Simulation summary

A15 Nb₃Au by optB88-vdW => average volume per atom 18 Å³ per atom; vs experiment: volume = 17.66 Å³/atom (diffraction)
delta-dierbium trisulfide by vdW-DF3-opt2 => average volume per atom 23 Å³ per atom; vs experiment: volume = 22.95 Å³/atom (diffraction)